First-principles data

1. wurtzite-stannite Cu2CdGeS4 in Pmn21, -1.6% uniaxial strain along [001]: HSE average volume per atom 20 Å^3/atom [measured: unstrained Cu2CdGeS4 (Pmn21): volume 19.85 Å³/atom (diffraction)]
2. Al4As4HgS in R3m, no. 160: PET-OMAD-S (machine-learned potential) c44 28.53 GPa, νH 0.292, speed of sound (longitudinal, polycrystalline) 4.867 km/s, transverse acoustic velocity vT in polycrystalline form 2.638 km/s, θD from the mean sound velocity 307.1 K
3. WTiSn2Se8 in C2/m, +1% biaxial strain in the (001) plane, other dimensions held: GGA-PBEsol calculated E_gap 0.0 eV
4. LaYbSe2S in Cmc21, +0.75% uniaxial strain along [010]: GGA-PBEsol electron effective mass m* 0.54 m_e